With HSE06 hybrid DFT, we obtain for bismuth selenide iodide (BiSeI) (Pnma, orthorhombic) a theoretical VBM–CBM gap of 2.22 eV. Measurements on BiSeI (Pnma) find a band gap of 1.29 eV (powder, diffuse reflectance).
Calculations on MgRh6As4 (P-6m2, hexagonal) with r2SCAN meta-GGA yield a density of states within about 0.4 eV of the Fermi energy of 0.456 states/eV per atom.
Calculations on a neutral indium monovacancy in InGa2AlO6 (R3, rhombohedral) (40-atom simulation cell, with respect to the elemental phases) with MACE-MPA-0 (machine-learned potential) yield a defect formation enthalpy ΔHf of 7.29 eV.
Calculations on neutral antisite tin on the germanium sublattice in Sn2GeSi5 (R3m, rhombohedral) (32-atom simulation cell, with respect to the elemental phases) with DFT (PBEsol) yield a defect formation enthalpy ΔHf of 0.26 eV.